Simulation summary

Within PBE+D3(BJ), WNbS2Se2 (P-6m2) is found to have a lattice constant a of 3.274 angstrom and a unit cell dimension c of 12.41 angstrom.
Within DFT-r2SCAN, an In_{Si} center (site 5 of 5) in Ge7Si5 (Cm) (6.67% In doping) is found to have a lattice constant a of 14.71 angstrom, a b of 3.933 angstrom, a unit cell dimension c of 9.439 angstrom, a ⟨d⟩ from the doped site to its 4 NNs of 2.551 angstrom and a relative change in mean atomic volume of 1.585 %.
Within DFT-PBE, ordered Hg0.5Cd0.5Se (P3m1) is found to have a lattice constant a of 4.413 angstrom, a unit cell dimension c of 7.202 angstrom, a volumetric mass density of 6.439 g/cm3, a mean distance to the closest neighbouring atom of 2.698 angstrom and a shortest nearest-neighbor distance of 2.691 angstrom.
Within DFT (LDA), Ag3Li (Fmmm) is found to have a lattice constant a of 5.570 angstrom, a b of 5.585 angstrom, a unit cell dimension c of 7.887 angstrom, a volumetric mass density of 8.948 g/cm3, a mean distance to the closest neighbouring atom of 2.785 angstrom and an avg. distance from Ag to its 12 NNs of 2.789 angstrom.
A Ge_{Al} center in AlInAg2Se4 (I-4) (1/4 substitution) was studied in DFT-PBEsol, where its lattice constant a equals 5.996 angstrom, its unit cell dimension c equals 11.53 angstrom, its ⟨d⟩ from the doped site to its 4 NNs equals 2.512 angstrom and its relative change in mean atomic volume equals 1.024 %.
Within DFT-PBEsol, a Cd_{In} center (site 1 of 2) in GaAlIn2S6 (R3) (1/6 substitution) is found to have a lattice constant a of 6.323 angstrom, a unit cell dimension c of 16.95 angstrom, a ⟨d⟩ from the doped site to its 6 NNs of 2.644 angstrom and a relative change in mean atomic volume of -0.076 %.
Within DFT-PBE, an Ag_{Ir} center in IrAl2 (P4/mmm) (1/8 substitution) is found to have a lattice constant a of 4.322 angstrom, a unit cell dimension c of 2.814 angstrom, a ⟨d⟩ from the doped site to its 10 NNs of 2.673 angstrom and a relative change in mean atomic volume of 1.634 %.
A Hg_{Ga} center (site 1 of 4) in ordered GaSe0.75S0.25 (P3m1) (1/16 substitution) was studied in PBE+D3(BJ), where its lattice constant a equals 3.767 angstrom, its unit cell dimension c equals 15.66 angstrom, its ⟨d⟩ from the doped site to its 4 NNs equals 2.570 angstrom and its relative change in mean atomic volume equals -0.090 %.
An As_{C} center in lonsdaleite (C) (P63/mmc) (1/72 substitution) was studied in DFT-r2SCAN, where its lattice constant a equals 2.525 angstrom, its unit cell dimension c equals 4.206 angstrom, its ⟨d⟩ from the doped site to its 4 NNs equals 1.773 angstrom and its relative change in mean atomic volume equals 2.602 %.
A vanadium substitutional on titanium (next to 6 N) in Nb2Ti2CN3 (Pmmm) (1/8 substitution) was studied in DFT-PBEsol, where its lattice constant a equals 3.059 angstrom, its b equals 4.295 angstrom, its unit cell dimension c equals 6.133 angstrom, its ⟨d⟩ from the doped site to its 6 NNs equals 2.151 angstrom and its relative change in mean atomic volume equals -0.366 %.
A Pd_{Ni} center in Al3Ni (Cmmm) (25% Pd doping) was studied in DFT-PBEsol, where its lattice constant a equals 5.236 angstrom, its b equals 7.553 angstrom, its unit cell dimension c equals 2.869 angstrom, its ⟨d⟩ from the doped site to its 12 NNs equals 2.755 angstrom and its relative change in mean atomic volume equals 2.039 %.
A Pb_{In} center in Ga4InP2As3 (R3m) (1/4 substitution) was studied in DFT-PBE, where its lattice constant a equals 4.071 angstrom, its unit cell dimension c equals 50.12 angstrom, its ⟨d⟩ from the doped site to its 4 NNs equals 2.723 angstrom and its relative change in mean atomic volume equals 1.283 %.
A Hg_{Al} center (next to 1 As and 3 P) in ordered AlP0.5As0.5 (R3m) (in-plane biaxial strain of +4.5%, (0001) orientation (pseudocubic {111}), 1-in-14 substitution) was studied in DFT-PBEsol, where its lattice constant a equals 4.119 angstrom, its unit cell dimension c equals 18.87 angstrom, its ⟨d⟩ from the doped site to its 4 NNs equals 2.609 angstrom and its relative change in mean atomic volume equals -0.061 %.
A two-dimensional structure of ordered SnS1.5Se0.5 was studied in DFT-r2SCAN, where its lattice constant a equals 3.714 angstrom, its b equals 12.85 angstrom and its vertical height h between the lowest and highest atoms equals 3.255 angstrom.
Within DFT-PBEsol, ZnGeN2 (P21/c) is found to have a lattice constant a of 5.482 angstrom, a b of 6.382 angstrom, a unit cell dimension c of 5.485 angstrom, a volumetric mass density of 5.747 g/cm3, a mean distance to the closest neighbouring atom of 1.898 angstrom and a β angle of the conventional unit cell of 91.07 degrees.
Within DFT-PBE, a Sn_{In} center (site 5 of 5) in AlIn5P4As2 (Cm) (1/15 substitution) is found to have a lattice constant a of 15.60 angstrom, a b of 4.227 angstrom, a unit cell dimension c of 10.05 angstrom, a ⟨d⟩ from the doped site to its 4 NNs of 2.647 angstrom and a relative change in mean atomic volume of 0.926 %.
CaNiH3 (Pm-3m) was studied in DFT-PBEsol, where its lattice constant a equals 3.480 angstrom, its volumetric mass density equals 4.010 g/cm3, its mean distance to the closest neighbouring atom equals 1.884 angstrom and its avg. distance from Ca to its 12 NNs equals 2.461 angstrom. In the lab, it shows a = 3.551 Å (diffraction).
Within DFT-PBEsol, TiNbInC (P-6m2) is found to have a lattice constant a of 3.110 angstrom and a unit cell dimension c of 14.30 angstrom.
An As_{Si} center (site 2 of 2) in Ti3TaSi4 (Pmmm) (6.25% As doping) was studied in DFT-PBEsol, where its lattice constant a equals 3.553 angstrom, its b equals 4.430 angstrom, its unit cell dimension c equals 7.463 angstrom, its ⟨d⟩ from the doped site to its 12 NNs equals 2.838 angstrom and its relative change in mean atomic volume equals 1.369 %.
Within DFT-r2SCAN, W3TaSi8 (P4/mmm) is found to have a lattice constant a of 4.561 angstrom and a unit cell dimension c of 7.890 angstrom.
Within DFT-r2SCAN, CdHgS2 (P-4m2) is found to have a lattice constant a of 4.185 angstrom and a unit cell dimension c of 5.892 angstrom.
A slab cut parallel to the (11-20) plane of Ni (~8 Å thick) was studied in DFT-PBE, where its lattice constant a equals 4.080 angstrom, its b equals 4.304 angstrom, its mean distance to the closest neighbouring atom equals 2.385 angstrom and its vertical height h between the lowest and highest atoms equals 5.990 angstrom.
A Pb_{Mg} center in AlLa6Mg (P4/mmm) (1/4 substitution) was studied in DFT-PBEsol, where its lattice constant a equals 4.945 angstrom, its unit cell dimension c equals 9.909 angstrom, its ⟨d⟩ from the doped site to its 12 NNs equals 3.507 angstrom and its relative change in mean atomic volume equals -0.197 %.
Within DFT-PBEsol, delafossite InCuO2 is found to have a lattice constant a of 3.309 angstrom and a unit cell dimension c of 17.26 angstrom. In the lab, it shows a = 3.29, c = 17.39 Å (3-layer polytype, powder).
γ-GaSe (R3m) was studied in PBE+D3(BJ), where its lattice constant a equals 3.780 angstrom, its unit cell dimension c equals 23.80 angstrom, its volumetric mass density equals 5.032 g/cm3, its mean distance to the closest neighbouring atom equals 2.467 angstrom and its avg. interlayer spacing equals 7.933 angstrom. In the lab, it shows a = 3.755, c = 23.92 Å (γ). In the lab, GaSe (phase not stated) shows a density of 5.03 g/cm³ (298 K).
ordered ZnS0.5Se0.5 (P3m1) ((0001) biaxial strain, ε∥ = +3%) was studied in DFT-PBEsol, where its lattice constant a equals 3.997 angstrom and its unit cell dimension c equals 6.265 angstrom.
ordered Ba0.75Sr0.25S (Pm-3m) was studied in DFT-PBE, where its lattice constant a equals 6.365 angstrom.
Sc2Al (P63/mmc) was studied in DFT-PBE, where its lattice constant a equals 4.895 angstrom, its unit cell dimension c equals 6.156 angstrom, its volumetric mass density equals 3.039 g/cm3, its mean distance to the closest neighbouring atom equals 2.910 angstrom and its shortest nearest-neighbor distance equals 2.826 angstrom. In the lab, it shows a = 4.888, c = 6.166 Å (Ni2In type, powder, X-ray diffraction).
AlGa3N2As2 (Cmm2) was studied in DFT-PBEsol, where its lattice constant a equals 7.116 angstrom, its b equals 7.185 angstrom and its unit cell dimension c equals 5.074 angstrom.
Bi substituting for Sn in fluorite-type PtSn2 (Fm-3m) (1 in 16) was studied in DFT-PBEsol, where its lattice constant a equals 6.482 angstrom, its ⟨d⟩ from the doped site to its 4 NNs equals 2.888 angstrom and its relative change in mean atomic volume equals 1.157 %.
WTaSSe3 (Pm) was studied in PBE+D3(BJ), where its lattice constant a equals 5.752 angstrom, its b equals 3.320 angstrom, its unit cell dimension c equals 12.58 angstrom and its β angle of the conventional unit cell equals 90.05 degrees.
Within DFT-PBE, a N_{O} center (4-fold site) in SnRuSr2O6 (I4/m) (8.33% N doping) (remark: not the ground state) is found to have a lattice constant a of 5.673 angstrom, a unit cell dimension c of 8.232 angstrom, a ⟨d⟩ from the doped site to its 2 NNs of 1.980 angstrom and a relative change in mean atomic volume of 0.365 %.